First-principles data

formula & space group & case & method & remark & result & expt. \\
\hline
AlBNAs & Pmm2 & - & LDA & - & density of states within about 0.2 eV of the Fermi level 0.198 states/eV per atom; mean Fermi velocity 8.423 10⁵ m/s & - \\
marcasite FeS2 & Pnnm & +2% biaxial strain in the (001) plane, other dimensions held & LDA & - & computed smallest direct gap 1.032 eV & - \\
Nb2Co3Ag & R-3m & - & PBE & - & net magnetic moment 0.80 μB per atom & - \\
SnSiGe2 & Cm & - & RPBE & doubtful: it includes the strain energy of another functional's geometry & formation energy 0.09 eV per atom & - \\
In2Al3Sb5 & R3m & - & HSEsol & - & computed smallest direct gap 1.234 eV & - \\
zinc-blende SiGe & F-43m & -1.6% biaxial strain in the (001) plane & PBEsol & - & computed smallest direct gap 1.770 eV & - \\
WS3 & Pm-3m & - & PET-MAD-S 1.6 (machine-learned potential) & - & energy relative to the P6/mmm structure 65.79 meV/atom & - \\
RuCu & R-3m & - & PET-OMAD-S (machine-learned potential) & - & formation energy 0.30 eV per atom & - \\
PbSrTi2O6 & P4/mmm & on the lattice of PbCaTi2O6 & r2SCAN & - & hole mass (harmonic mean over directions) 0.501 m_e & - \\
Zr2P2ClBr & - & ultrathin sheet & LDA & doubtful: the gap is so narrow that the bands may be crossed or inverted & computed band gap 0.08 eV & - \\
3R-MoS2 & R3m & - & r2SCAN+rVV10 & - & lowest optical phonon at the zone centre (negative if imaginary) 287.4 cm⁻¹ & - \\
LiDy3Cr2Co & Cmcm & - & PBE & - & lattice constant a 4.376 Å; lattice constant b 10.70 Å; lattice constant c 12.89 Å & - \\
YInSi2O7 & C2 & - & HSE06@PBE & - & computed band gap 5.50 eV & - \\
InGa3As2Sb2 & Amm2 & - & PBE & - & bulk modulus 48 GPa & - \\
Ge3Si3N8 & C2 & - & PBEsol & - & computed smallest direct gap 3.038 eV & - \\
HfNb4C5 & R-3m & +2.4% biaxial strain in the (0001) plane & PBE & doubtful & density of states within about 0.2 eV of the Fermi level 0.243 states/eV per atom & - \\
SnMgO2 & - & sheet, +1% biaxial strain in its plane & LDA & doubtful: it relaxed to a cell whose proportions differ from the given one's by over 8% & hole mass (harmonic mean over directions) 1.401 m_e; energy relative to the unstrained cell 1.282 meV/atom; mean in-plane stress, positive in tension 1.659 N/m & - \\
Rb5PH2 & P4/mmm & - & r2SCAN & - & computed band gap 0.51 eV & - \\
pyrite-type PdSe2 & - & +1.5% biaxial strain in the (001) plane & rVV10 & - & volume 21.4 Å³ per atom & unstrained PdSe2 (Pbca): volume 21.20 Å³/atom (diffraction) \\
SrZrNi4P4 & C2/m & - & r2SCAN & - & density of states within about 0.2 eV of the Fermi level 0.309 states/eV per atom & - \\
Mn3CoSi4 & R3 & -1% uniaxial strain along [0001] & PET-OMat-S (machine-learned potential) & - & volume 11.3 Å³ per atom & - \\
Bi3SbTe6 & R3m & -1.6% biaxial strain in the (0001) plane & PBE+D3(BJ) & - & lattice constant a 4.289 Å; lattice constant c 61.35 Å; density 7.719 g/cm³; mean distance to the nearest neighbour 3.070 Å; shortest distance from Te to its first shell of neighbours 3.004 Å; longest distance from Te to its first shell of neighbours 3.227 Å & - \\
Ti3Ta2Co4Cu & P4mm & on the lattice of Ti3Ta2Ru4Cu & r2SCAN & - & density of states within about 0.2 eV of the Fermi level 0.628 states/eV per atom; spin polarisation near the Fermi level 33.86 %; largest spin moment on one atom 1.658 μB & - \\
Mn3Co20C6 & Fm-3m & - & PBE & - & volume 9.5 Å³ per atom & - \\
GeSiCSn & Pmm2 & - & PBE & - & formation energy 0.44 eV per atom & - \\
Ge2CO6 & C2 & - & PBE & doubtful & mean distance from the Ge site to its 4 nearest neighbours 1.787 Å & - \\
WC-type MoP & - & -2% uniaxial strain along [11-20] & PBE & - & density of states within about 0.2 eV of the Fermi level 0.370 states/eV per atom; mean Fermi velocity 6.445 10⁵ m/s; energy relative to the unstrained cell 5.178 meV/atom; uniaxial stress, positive in tension -5.742 GPa & - \\
InAlN2 & R3m & at 1.5 GPa & PBEsol & doubtful & mean electronic relative permittivity 6.576 & - \\
BaNiSTe & Pmm2 & at 4 GPa & PBEsol & doubtful: the average over energy may be far from the value at the Fermi level itself, and can even change the other way & density of states within about 0.2 eV of the Fermi level 0.565 states/eV per atom & - \\
O3-NaCoO2 & R-3m & +0.8% uniaxial strain along [1-100] & PET-OMAD-S+D3(BJ) (machine-learned potential) & - & energy relative to the unstrained cell 0.487 meV/atom; uniaxial stress, positive in tension 2.154 GPa & - \\
Nb5Mn5Si6 & P31m & - & PET-OMat-S (machine-learned potential) & - & volume 14.5 Å³ per atom & - \\
CuAlTi2O6 & R3 & - & HSEsol & - & computed band gap 2.25 eV & - \\